First-principles data

crystal; symmetry; system; theory; remark; mean atomic volume [Å^3/atom]; experimental value
HfZrPtAl; #216; -; DFT (PBE); -; 18.2; -
Pd; -; -; DFT (PBEsol); -; 14.5; volume = 14.75 Å³/atom (diffraction)
CoFe; Pm-3m; -; SCAN; -; 11.2; volume = 11.66 Å³/atom (diffraction)
KSn2AsBr2; #187; -; DFT (PBE); -; 32.0; -
KAg2PS4; I-42m; at 2 GPa; DFT (PBEsol); -; 20.9; KAg2PS4 (I-42m) at ambient pressure: volume = 22.56 Å³/atom (diffraction)
ordered CdSe0.5Te0.5; #160; under 3 GPa pressure; DFT (PBEsol); doubtful; 29.4; -
ordered GaP0.25As0.5Sb0.25; #25; -; DFT (PBEsol); -; 23.3; -
ordered WSe0.25Te1.75; #6; -; PBE+D3(BJ); -; 24.2; -
LiRhAl2; #225; -; rSCAN; -; 13.5; volume = 13.35 Å³/atom (diffraction)
InCu2AuSn2; #107; -; DFT (PBEsol); -; 19.1; -
FeSi-type RuSi; P213; -; revPBE; -; 13.4; -
HfGeTe4; #36; -; PBE+D3(BJ); -; 28.0; volume = 29.03 Å³/atom (290 K, diffraction)
W3Ta3PtAg; #47; -; DFT (PBEsol); -; 16.3; -
NbHfSiGe; #47; -; DFT (PBE); -; 17.3; -
CoCu3Al5; #10; under 2 GPa pressure; SevenNet-0 (machine-learned potential); -; 15.2; -
CdZnSn4O10; Amm2; +2% biaxial strain in the (010) plane; DFT-LDA; -; 13.5; -
CdSnO3; #155; -; DFT (PBE); -; 13.5; -
ordered W0.5Mo0.5S2; #187; -; DFT-LDA; -; 16.9; -
GaIn6P7; R3m; -; DFT (PBEsol); -; 24.6; -
Ti2GeO6; C222; -; WC; -; 18.9; -
Ruddlesden–Popper Sr3Ti2O7; -; -; SevenNet-l3i5 (machine-learned potential); -; 13.3; volume = 12.92 Å³/atom (diffraction)
CoCuAl2; #123; -; DFT (PBEsol); -; 12.1; -
HfWO5; #107; -; PET-OMAD-S (machine-learned potential); -; 19.2; -
MgS; #186; -; MACE-MPA-0+D3(BJ) (machine-learned potential); -; 22.4; MgS (Fm-3m): volume = 17.61 Å³/atom (diffraction)